First-principles data

formula, space group, case, functional, calculated minimum vertical band gap [eV], expt.
hexagonal gallium monophosphide, -, -, r2SCAN, 1.740, "GaP (P63mc): band gap 2.19 eV (nanostructure, film, 10 K, photoluminescence excitation)"
cadmium(II) telluride, -, -, r2SCAN, 1.269, band gap 1.44 eV
(010)-oriented Al1 Ga1 N2 surface, "Cm, #8", 7.9-Å-thick slab, HSE06@PBE, 3.325, -
alpha-GeSe, Pnma, "sheet, 3 layers", LDA, 0.568, "GeSe (Pnma): smallest direct gap 1.52 eV (nanostructure, 4 layers, diffuse reflectance)"